Computed values

## cubic MgLu2S4 (space group Fd-3m)
an estimate of Ce³⁺'s light (PBEsol ΔSCF and a learned potential's force constants) results
estimated Stokes shift of the Ce³⁺ emission: 0.35 eV
est. emission FWHM per band (Ce³⁺ doublet, 300 K): 234 meV

## Sr2PoO (space group P4/nmm)
an estimate of Ce³⁺'s light (r²SCAN+U ΔSCF and a learned potential's force constants) results
estimated Stokes shift of the Ce³⁺ emission: 0.20 eV
est. emission FWHM per band (Ce³⁺ doublet, 300 K): 179 meV

## monoclinic GdNa3I6 (space group C2)
an estimate of Ce³⁺'s light (PBEsol ΔSCF and a learned potential's force constants) results
estimated Stokes shift of the Ce³⁺ emission: 0.13 eV
est. emission FWHM per band (Ce³⁺ doublet, 300 K): 139 meV

## monoclinic Gd2BaSi3O10 (space group P21/m)
an estimate of Ce³⁺'s light (r²SCAN+U ΔSCF and a learned potential's force constants) results
estimated Stokes shift of the Ce³⁺ emission: 0.34 eV
est. emission FWHM per band (Ce³⁺ doublet, 300 K): 234 meV

## rhombohedral HfBa4O6 (space group R-3c)
an estimate of Ce³⁺'s light (PBEsol ΔSCF and a learned potential's force constants) results
estimated Stokes shift of the Ce³⁺ emission: 0.32 eV
est. emission FWHM per band (Ce³⁺ doublet, 300 K): 232 meV

## hexagonal Ca5As3O12Cl (space group P63)
an estimate of Ce³⁺'s light (r²SCAN+U ΔSCF and a learned potential's force constants) results
estimated Stokes shift of the Ce³⁺ emission: 0.45 eV
est. emission FWHM per band (Ce³⁺ doublet, 300 K): 266 meV

## monoclinic Sr2SnO8H8 (space group P21/c)
an estimate of Ce³⁺'s light (r²SCAN+U ΔSCF and a learned potential's force constants) results
estimated Stokes shift of the Ce³⁺ emission: 0.28 eV
est. emission FWHM per band (Ce³⁺ doublet, 300 K): 221 meV

## orthorhombic GdCl3 (space group Cmcm)
an estimate of Ce³⁺'s light (r²SCAN+U ΔSCF and a learned potential's force constants) results
estimated Stokes shift of the Ce³⁺ emission: 0.27 eV
est. emission FWHM per band (Ce³⁺ doublet, 300 K): 201 meV

## orthorhombic GdClF2 (space group Cmcm)
an estimate of Ce³⁺'s light (r²SCAN+U ΔSCF and a learned potential's force constants) results
estimated Stokes shift of the Ce³⁺ emission: 0.33 eV
est. emission FWHM per band (Ce³⁺ doublet, 300 K): 228 meV

## Cs3Sr2H7 (space group I4/mmm)
an estimate of Ce³⁺'s light (r²SCAN+U ΔSCF and a learned potential's force constants) results
estimated Stokes shift of the Ce³⁺ emission: 0.27 eV
est. emission FWHM per band (Ce³⁺ doublet, 300 K): 305 meV

## monoclinic Gd2Si4CN6 (space group P21/c)
an estimate of Ce³⁺'s light (PBEsol ΔSCF and a learned potential's force constants) results
estimated Stokes shift of the Ce³⁺ emission: 0.24 eV
est. emission FWHM per band (Ce³⁺ doublet, 300 K): 207 meV

## barium chlorapatite (Ba5P3O12Cl)
an estimate of Ce³⁺'s light (r²SCAN+U ΔSCF and a learned potential's force constants) results
estimated Stokes shift of the Ce³⁺ emission: 0.29 eV
est. emission FWHM per band (Ce³⁺ doublet, 300 K): 212 meV

## monoclinic SrBa2TeO6 (space group C2/m)
an estimate of Ce³⁺'s light (r²SCAN+U ΔSCF and a learned potential's force constants) results
estimated Stokes shift of the Ce³⁺ emission: 0.35 eV
est. emission FWHM per band (Ce³⁺ doublet, 300 K): 271 meV

## β-AlCaF5
an estimate of Ce³⁺'s light (r²SCAN+U ΔSCF and a learned potential's force constants) results
estimated Stokes shift of the Ce³⁺ emission: 0.20 eV
est. emission FWHM per band (Ce³⁺ doublet, 300 K): 181 meV

## Li2BaTe2 (space group P-3m1)
an estimate of Ce³⁺'s light (r²SCAN+U ΔSCF and a learned potential's force constants) results
estimated Stokes shift of the Ce³⁺ emission: 0.08 eV
est. emission FWHM per band (Ce³⁺ doublet, 300 K): 110 meV

## monoclinic Sr2BN2I (space group P21/m)
an estimate of Ce³⁺'s light (PBEsol ΔSCF and a learned potential's force constants) results
estimated Stokes shift of the Ce³⁺ emission: 0.31 eV
est. emission FWHM per band (Ce³⁺ doublet, 300 K): 233 meV